DFT results

Nd6Y6B5I49 (C2) by HSE06 (remark: 4f levels left out) => computed band-gap energy 3.42 eV
AgBiS2 (R-3m) by DD-RSH-CAM with spin-orbit coupling => computed band-gap energy 0.66 eV; vs experiment: AgBiS2 (alloy, Fm-3m): band gap 0.98 eV (295 K, UV-Vis-NIR absorption)
monoclinic potassium sodium zinc oxide (K₃NaZn₁₂O₁₄) (Pm) by HSE06 => computed band-gap energy 2.47 eV
orthorhombic intermetallic HfNb₃In₁₀ (Amm2) by r²SCAN => computed band-gap energy 0.00 eV
BiNb3O9 (P21/m) by HSE06 => computed band-gap energy 3.42 eV
orthorhombic yttrium actinium sulfide (YAcS₃) (Pnma) by HSE06 => computed band-gap energy 3.48 eV
spinel zirconium(IV) nitride by DD-r2SCANH with spin-orbit coupling => computed band-gap energy 1.66 eV; vs experiment: Zr3N4 (phase not stated): band gap 2.2 eV (approximate value)
RbSrBi (P4/nmm) by G0W0 with spin-orbit coupling => computed band-gap energy 1.41 eV
trigonal RbHf₂Zr₂TiN₆ (P-3m1) by r²SCAN => computed band-gap energy 0.00 eV
2H-aluminum phosphide by DD-r2SCANH => computed band-gap energy 2.97 eV; vs experiment: AlP (zincblende, F-43m): band gap 2.45 eV (298 K, indirect)
orthorhombic copper beryllium aluminum oxide (CuBeAlO₄) (Pnma) by r2SCAN+U => computed band-gap energy 1.22 eV
TlLu7Ge4O20 (Pc) by HSE06 => computed band-gap energy 3.83 eV